DFT results

HSE06+BSE run on alpha-AgGaO2 (R-3m) finished: n(589 nm) with excitonic effects = 2.514
rev-vdW-DF2 run on ordered NbReSe2.5Te1.5 (P3m1), at the lattice parameters of Pt2Re2Se5Te3 finished: net spin moment = 0.03 μB/atom
r2SCAN run on EuMnAlIn2 (P4/mmm) (remark: doubtful; without LO-TO splitting) finished: highest optical phonon frequency at Γ = 432 1/cm
PBEsol run on NpSi2 (neptunium silicide) (C2/c), uniaxial strain ε = +2.4% along [010] finished: d_max from Np to its first coordination shell = 3.048 Å, average strain perpendicular to the loading direction = -0.391 %
PBEsol run on Cs2K2CdAsP (R3m) finished: theoretical band gap = 0.66 eV
B1WC run on SnGe4Si7 (P3m1), (0001) biaxial strain, ε = +1.5% finished: theoretical band gap = 0.67 eV
PBEsol run on intermetallic TiCo6Al6 (Immm) finished: atomic volume = 12.5 A^3/atom
PBEsol run on Eu2AgAuAs2 (europium silver gold arsenide) (P-6m2), uniaxial strain ε = +2% along [1-100] finished: atomic volume = 22.5 A^3/atom
r2SCAN+D4 run on C10H4Br2N4S4 (P2_1/c) finished: theoretical band gap = 1.43 eV
PET-OMat-S (machine-learned potential) run on HfFeIr2Co2Ga2 (P-4m2) (remark: doubtful: it relaxed to a cell whose proportions differ from the given one's by over 8%) finished: elastic stiffness coefficient c44 = 98.27 GPa, Poisson's ratio (Hill) = 0.387, aggregate compressional wave velocity VP = 4.492 km s⁻¹, speed of sound (shear waves, polycrystal) = 1.926 km s⁻¹, θD from the mean sound velocity = 269.1 K
MS1 run on Mg6TiO8 (magnesium titanium oxide) (Fm-3m), uniaxial strain ε = -1% along [001] finished: reciprocal of the direction-averaged inverse hole effective mass = 2.025 m_e
PBEsol run on Sn5Se4 (tin selenide) (I4/m) finished: enthalpy of formation = -0.22 eV/atom
RPA@r2SCAN run on Ca3BeN2O (P4/mmm) finished: enthalpy of formation = -1.68 eV/atom
HSE06+D3(BJ) run on laitakarite (Bi4Se3) finished: theoretical band gap = 0.00 eV
r2SCAN run on Pd6Cu2B (palladium copper boride) (Fm-3m), (001) biaxial strain, ε = +3% finished: atomic volume = 14.0 A^3/atom
PBEsol run on MgHf5 (P-62m) finished: density of electronic states g(E) within roughly 0.2 eV on either side of the Fermi level = 0.912 states/eV per atom
MACE-MPA-0 (machine-learned potential) run on intermetallic Ru3Co2Ni5 (R-3m) finished: enthalpy of formation = 0.28 eV/atom
MACE-MPA-0 (machine-learned potential) run on Co5Ge (cobalt germanide) (Cmmm) finished: atomic volume = 11.3 A^3/atom
LDA run on FeNbF6 (iron niobium fluoride) (Fm-3m), ferromagnetic order finished: atomic volume = 15.5 A^3/atom [measured: FeNbF6 (R-3): volume = 14.92 Å³/atom (diffraction)]
PBEsol run on ZrCo2Sb2 (zirconium cobalt antimonide) (P-3m1), at 6 GPa finished: density of electronic states g(E) within roughly 0.2 eV on either side of the Fermi level = 0.737 states/eV per atom
optB88-vdW run on ordered Ca0.5Sr0.5VO3 (I-42m), at 4 GPa finished: atomic volume = 10.9 A^3/atom
r2SCAN run on Sr4Pd8Bi3Sb (strontium palladium bismuth antimonide) (Fmm2), (010) biaxial strain, ε = +1.5% finished: a-axis lattice constant = 9.668 Å, cell parameter along the b axis = 14.13 Å, lattice parameter c = 11.59 Å, theoretical density = 8.180 g cm⁻³, average nearest-neighbor distance ⟨dNN⟩ = 2.822 Å, minimum first-shell coordination distance d_min of Sb = 2.684 Å
rVV10 run on C8H7BrO2 (P-1), at 6 GPa finished: lowest zone-center optical phonon frequency (negative if imaginary) = 68.22 1/cm
r2SCAN run on La3Cu4Si4 (lanthanum copper silicide) (I-43m) (remark: doubtful: this method may have relaxed the cell to another structure than the given one) finished: reflectivity at 589 nm = 53.99 %, index of refraction at 589 nm = 3.259, optical extinction coefficient at a wavelength of 589 nm = 3.193, index of refraction at 193 nm = 1.027, optical extinction coefficient at a wavelength of 193 nm = 2.159